First-principles data

formula	space group	method	volume [Å³/atom]	experiment
Hf1 Se8 Sn3	P-3m1	PBE+D3(BJ)	25	-
Ba2 La1 Nb1 O6	C2/m	SevenNet-l3i5 (machine-learned potential)	17	volume 15.61 Å³/atom (300 K, diffraction)
Bi2 Ge1 Te4	R-3m	rev-vdW-DF2	32	volume 29.61 Å³/atom (diffraction)
rock-salt hafnium mononitride	Fm-3m	DFT (PBE)	12	volume 11.53 Å³/atom (diffraction)
Bi4 Ca1 Cd1 O12	Pm	DFT (PBEsol)	14	-
Ge2 O6 Sn1	C2	MACE-MPA-0 (machine-learned potential)	16	-
Cd3Zn2Se4Te	Cm	Stillinger-Weber (force field)	27	-
Mg1 Na1 Sb1	Cmc2₁	r2SCAN meta-GGA	32	Mg1 Na1 Sb1 (P4/nmm): volume 27.57 Å³/atom (diffraction)